Computed values

We ran Stillinger-Weber (force field) on Hg2Zn2Se2TeS (P3m1) (1 + 1 superlattice) and found that its G$_H$ is 24.31 GPa, its VRH-averaged elastic modulus E is 65.09 GPa, its C$_{11}$ is 102.1 GPa, its C$_{12}$ is 52.89 GPa, its C$_{13}$ is 48.09 GPa and its C$_{33}$ is 103.5 GPa.

Measurements on Mg2Si (Fm-3m) find a volume of 21.34 Å³/atom (diffraction). We ran PBE on cubic Mg$_2$Si and found that its volume is 21.6 A^3/atom.

When KNaLi$_2$Cl$_2$I$_2$ (R3m, No. 160) (superlattice, 1/1 stacking) is calculated with PET-MAD-S 1.6+D3(BJ) (machine-learned potential), the formation enthalpy is -1.89 eV per atom.

We ran PET-OMat-S (machine-learned potential) on half-Heusler TiNiGe (F-43m) and found that its Poisson's ratio (Voigt–Reuss–Hill average) is 0.272, its longitudinal acoustic velocity (polycrystalline average) is 6.161 km s⁻¹, its isotropic aggregate V$_S$ is 3.448 km s⁻¹ and its Debye temperature derived from elastic moduli is 462.0 K.

When TaVC (P3m1) is calculated with PBEsol (remark: doubtful: it includes the strain energy of another functional's geometry), the formation enthalpy is -0.55 eV per atom.

When a 2D slab of In$_2$S$_3$ (bilayer, 0° twist, S atop S) is calculated with PBE+D3(BJ), the E$_{vac}$ − E$_{VBM}$ is 6.82 eV.

When GeSnO$_4$ (P2$_1$/m, No. 11) is calculated with HSEsol, the calculated band-gap energy is 3.04 eV.

When a 2D slab of SnSTe is calculated with r2SCAN+D3(BJ), the unit cell dimension a is 3.876 Å, the average nearest-neighbor distance is 2.726 Å and the thickness excluding van der Waals radii is 3.238 Å.